At the rigid-ion Morse (force field) level, tetragonal SnZrBa2O6 (space group P4/mmm, No. 123) (ε_[100] = +1%, uniaxial) shows a volume per atom of 14.5 Å^3/atom. At the PET-OMat-S (machine-learned potential) level, rhombohedral Sb shows a volume per atom of 32.0 Å^3/atom. In the lab, Sb (R-3m) shows a volume of 30.21 Å³/atom (299 K, diffraction). At the DFT (PBEsol) level, rhombohedral TlCd3 (space group R-3m, No. 166) shows a volume per atom of 23.1 Å^3/atom. At the r2SCAN meta-GGA level, rhombohedral GaIn3SbP3 (space group R3m, No. 160) (biaxial ε∥ = -1.5%, (0001) plane) shows a volume per atom of 25.9 Å^3/atom. According to PBE+D3(BJ), trigonal Hf2SSe3 (space group P3m1, No. 156) has a volume per atom of 23.6 Å^3/atom. According to DFT (PBEsol), orthorhombic BiIn2Ni6Sb (space group Pmm2, No. 25) (biaxial ε∥ = +0.5%, (100) plane) has a volume per atom of 15.7 Å^3/atom. At the PET-OMat-S (machine-learned potential) level, hexagonal RuPdSi (space group P-62m, No. 189) shows a volume per atom of 14.2 Å^3/atom. According to DFT (PBEsol), rhombohedral GaB12C2 (space group R-3m, No. 166) (ε_[0001] = -1.2%, uniaxial) has a volume per atom of 7.7 Å^3/atom.